Simulation summary

When zinc-blende SrO (space group F-43m) is calculated with TPSS, the energy difference ΔE vs. the rock salt (B1) structure is 168.8 meV atom⁻¹.
We ran DFT (PBE) on a two-dimensional structure of ReMoS4 and found that its density of states within about 0.2 eV of the Fermi energy is 0.556 states/eV per atom.
We ran PET-OMat-S (machine-learned potential) on Zn4SSe2Te (space group P3m1) and found that its mean atomic volume is 24.2 Å3/atom.
When SnPtTe4 (space group P2/m) is calculated with LDA (VWN), the density of states within about 0.2 eV of the Fermi energy is 0.380 states/eV per atom.
When OsTl2Cl3Br3 (space group Fmm2) is calculated with DFT (PBE) (remark: doubtful: it includes the strain energy of another functional's geometry), the formation energy is -0.66 eV/atom.
We ran PBE+D3(BJ) on wurtzite InAs (remark: doubtful) and found that its elastic tensor component C44 is 19.63 GPa, its VRH Poisson's ratio is 0.312, its Vickers hardness predicted by an empirical model is 3.483 GPa, its longitudinal sound speed in the polycrystalline material is 3.914 km s⁻¹, its polycrystalline shear wave velocity is 2.046 km s⁻¹ and its Debye temperature from elastic wave velocities is 222.8 K. As measured, InAs (F-43m) has a Poisson's ratio of 0.3, a Vickers hardness of 350 kgf/mm² (single crystal, 298 K, approximate, weakly orientation dependent), a longitudinal speed of sound of 4.2 km/s, a transverse speed of sound of 2.35 km/s and a Debye temperature of 249 K (bulk value).
When In3P2As (space group Imm2) is calculated with r2SCAN meta-GGA, the conduction-band effective mass is 0.05 mₑ.
We ran RPBE on rock-salt CrN (space group Fm-3m) (remark: not the ground state) and found that its Debye temperature from elastic wave velocities is 697.0 K.
We ran DFT (PBEsol) on rock-salt MgS (space group Fm-3m) and found that its mean atomic volume is 17.4 Å3/atom. In experiments on it, the volume is 17.61 Å³/atom (diffraction).
When ZnMgCd2S4 (space group P2221) is calculated with PBE0@PBE, the calculated lowest direct band-gap energy E_dir is 3.595 eV.
We ran TPSS on TiCe (space group R-3m) and found that its formation energy is 0.28 eV/atom.
We ran r2SCAN meta-GGA on a two-dimensional structure of In2SeS (remark: doubtful) and found that its EA is 4.27 eV.
When SnGe (space group F-43m) is calculated with DFT (PBE), the mean atomic volume is 29.9 Å3/atom.
When In4Te2SeS (space group P3m1) (+1.5% (0001) biaxial strain) is calculated with vdW-DF-C09, the energy relative to the unstrained structure is 2.613 meV atom⁻¹ and the avg. in-plane stress (+ = tension) is 0.878 GPa.
When NbTaAsP (space group Imm2) (-2% (001) biaxial strain) is calculated with MACE-MPA-0 (machine-learned potential), the energy relative to the unstrained structure is 17.04 meV atom⁻¹ and the avg. in-plane stress (+ = tension) is -8.447 GPa.
When MgGeN2 (space group R3m) is calculated with DFT (PBE), the elastic tensor component C44 is 53.16 GPa.
We ran DFT (PBE) on face-centered cubic Cu and found that its density of states within about 0.2 eV of the Fermi energy is 0.304 states/eV per atom, its mean Fermi velocity ⟨v_F⟩ is 10.89 10⁵ m/s, its G_VRH is 50.70 GPa, its Hill-averaged Young's modulus is 135.6 GPa, its elastic tensor component C12 is 121.9 GPa and its elastic tensor component C44 is 78.46 GPa. In the lab, it shows a shear modulus of 45.5 GPa (polycrystal, 293 K), a Young's modulus of 117 GPa (fcc), a C12 of 121.4 GPa (cubic, single crystal, 298 K) and a C44 of 75.4 GPa (single crystal, 298 K, adiabatic).
We ran PBE+D3(BJ) on rhombohedral WS2 and found that its calculated lowest direct band-gap energy E_dir is 1.929 eV. Measurements on it find a smallest direct gap of 2.06 eV (3R, 77 K, A exciton transition energy, exciton binding not added).
When CoFe2 (space group Fmmm) (+0.75% (010) biaxial strain) is calculated with DFT (PBEsol), the magnetic moment is 2.23 Bohr magnetons per atom.
When PbSn2Si (space group P21/m) is calculated with r2SCAN meta-GGA, the calculated E_g is 0.00 eV.
We ran GFN1-xTB (tight binding) on rutile TiO2 (space group P42/mnm) (+1.5% (110) biaxial strain) and found that its energy relative to the unstrained structure is 4.555 meV atom⁻¹ and its avg. in-plane stress (+ = tension) is 5.080 GPa.
We ran DFT (PBEsol) on CoCaO2 (space group P4/mmm) and found that its mean atomic volume is 11.1 Å3/atom.
When a two-dimensional structure of Pt2SSe3 (fixed Ge2SSe3 cell) is calculated with DFT (PBEsol) (remark: doubtful), the ionisation energy is 5.34 eV.
When In3La (space group Pm-3m) is calculated with PW91, the VRH Poisson's ratio is 0.276, the longitudinal sound speed in the polycrystalline material is 3.328 km s⁻¹, the polycrystalline shear wave velocity is 1.851 km s⁻¹ and the Debye temperature from elastic wave velocities is 202.8 K. When In3La (Pm-3m) is measured, the Debye temperature is 170 K (AuCu3 type, calorimetric, specific heat).